| formula | symmetry | case | functional | remark | total magnetic moment per atom [μB per atom] | experiment |
|---|---|---|---|---|---|---|
| VZr2Se6 | P-31m | - | r2SCAN+D3(BJ) | - | 0.13 | - |
| CrFe2Ir9 | P-3m1 | - | DFT-PBEsol | doubtful: two programs disagree under PBEsol | 0.51 | - |
| Ca2NiN2 | I4/mmm | - | DFT (LDA) | - | 0.00 | - |
| Mn3Ge | P6_3/mmc | - | DFT (LDA) | - | 1.16 | Mn3Ge (D0_22, I4/mmm): saturation moment per atom = 0.23 μB (298 K, composition Mn3.4Ge) |
| ThCr2Si2-type GdIr2Si2 | - | (001) in-plane biaxial strain of +2%, no out-of-plane cell relaxation | hybrid DFT (HSE06) | - | 0.00 | - |
| Ca2CrO4 | I4/mmm | - | DFT (LDA) | - | 0.26 | - |
| Ru3Cu2Ag | P3m1 | - | LDA+SOC | - | 0.00 | - |
| Ti2Ge2O7 | C2/m | using the Ti2Si2O7 cell parameters | PBEsol+SOC | - | 0.18 | - |
| Zr2VCr | R-3m | using the Zr2VMo cell parameters | DFT-PBEsol | - | 0.42 | - |
| K2V2Br5Cl | Amm2 | - | HISS | not the ground state | 0.60 | - |
| ErFe2Si2 | I4/mmm | +2% (001) biaxial strain | rev-vdW-DF2+U | - | 0.51 | - |
| Mn2PtSn | F-43m | - | hybrid DFT (HSE06) | not the ground state | 2.32 | - |
| RuCuBi2O6 | R3 | - | HSEsol | not the ground state | 0.30 | - |
| FeCd2Ag | P4/mmm | +2% (001) biaxial strain | DFT-PBEsol | - | 0.62 | - |
| Co3PtN | Pm-3m | -1% (001) biaxial strain | hybrid DFT (HSE06) | - | 1.23 | - |
| Ti2FeIr2PdAl2 | P-4m2 | - | r2SCAN+SOC | - | 0.10 | - |
| MnNiPdSe6 | P312 | - | PBEsol+SOC | not the ground state | 0.31 | - |
| ZrCo4Sn | F-43m | - | LDA+SOC | - | 0.45 | - |
| MgMn3SeTe3 | C2 | using the MgMn3STe3 cell parameters | DFT (r2SCAN) | - | 0.00 | - |
| TiFeO3 | Amm2 | - | mBEEF | - | 0.80 | - |
| Sr2MnO2F2 | I4/mmm | - | MS-B86bl | not the ground state | 0.43 | - |
| RbFeS2 | C2/c | - | r2SCAN+rVV10 | - | 0.00 | - |
| Au2NiIn | I-4m2 | using the Au2AgIn cell parameters | DFT-PBEsol | - | 0.00 | - |
| CoPt2Ni | C2/m | - | DFT (r2SCAN) | - | 0.95 | - |
| ZnRhF6 | R-3 | - | OFR2 | - | 0.12 | - |
| MnIn | P6/mmm | - | SCAN+rVV10 | - | 1.84 | - |
| Co2AlSi | Immm | - | HSE12s | - | 0.44 | - |
| Ni10SnGe | C2/m | - | r2SCAN-L | doubtful: the cells may be in different spin or electronic states, so their differences needn't come from the stated change | 0.21 | - |
| Ta2SnVS8 | Pmm2 | - | r2SCAN+rVV10 | doubtful | 0.16 | - |
| FeV | Pm-3m | - | DFT-PBEsol | - | 0.39 | saturation moment per atom = 0.41 μB (saturation magnetisation) |
| Mo2O2IBr3 | P1 | - | optB88-vdW | doubtful | 0.26 | - |
| ordered VS1.5Te0.5 | P3m1 | - | OFR2 | - | 0.38 | - |